## RbK2LaBr6 in R3, +1% biaxial strain in the (0001) plane
r²SCAN+D3(BJ) results
average high-frequency dielectric constant: 2.542
zero-frequency electronic refractive index (directional average): 1.595
double refraction (n_e − n_o): -0.005

## CdPb₂S₃ in Immm
GGA-PBEsol results
harmonic mean of the directional hole effective masses: 0.240 m_e
G_Hill: 27.25 GPa
Young's modulus E in the Hill approximation: 71.73 GPa
Poisson's ratio (Voigt–Reuss–Hill average): 0.316
longitudinal wave speed c_L in a polycrystal: 3.732 km/s

## Cu2HgGeS2Te2 in C2
MACE-MPA-0 (machine-learned potential) results
G_Hill: 17.55 GPa
Young's modulus E in the Hill approximation: 46.67 GPa
Poisson's ratio (Voigt–Reuss–Hill average): 0.329
longitudinal wave speed c_L in a polycrystal: 3.395 km/s
transverse wave speed c_T in a polycrystalline solid: 1.713 km/s
θ_D from the mean sound velocity: 195.6 K

## FeCo₅ in P6̄2m
mBEEF results
mean density of states in a window of roughly ±0.2 eV centred on E_F: 1.049 states/eV per atom
spin polarisation near the Fermi level: -75.84 %
largest single-site spin moment (m_max): 2.754 μ_B

## Sc₂ZrAl₆ in P6/mmm
GGA-PBEsol results
ρ(300 K): 15.5 uOhm cm

## Ru₂IrAg in Pmmm
PET-OMAD-S (machine-learned potential) results
remark: without LO-TO splitting
highest Γ-point phonon frequency: 222 1/cm

## WIr₃O₈ in R3̄
r²SCAN results
crystal density: 12.47 g/cm^3
mean NN distance: 1.976 Å
cell length a: 6.923 Å
lattice parameter c: 8.552 Å
⟨d_NN⟩ (W site, 6-fold coordination): 1.958 Å

## Na₂CdSnTe₄ in I4̄, fixed Na₂ZnSnTe₄ cell
GAM results
calculated band-gap energy: 1.12 eV

## GeI₂ in R3̄m
rVV10 results
volume: 36.7 A^3/atom
experiment: GeI2 (P-6m2): volume 32.94 Å³/atom (diffraction)

## Na₃AuTe₂ in R3̄c
WC results
electron band mass: 0.24 m_e

## Ta₂Nb₂AsN₃ in Pmm2
GGA-PBEsol results
volume: 12.2 A^3/atom

## AgF in P6₃/mmc
r²SCAN results
volume: 14.2 A^3/atom
experiment: AgF (Fm-3m): volume 14.89 Å³/atom (diffraction)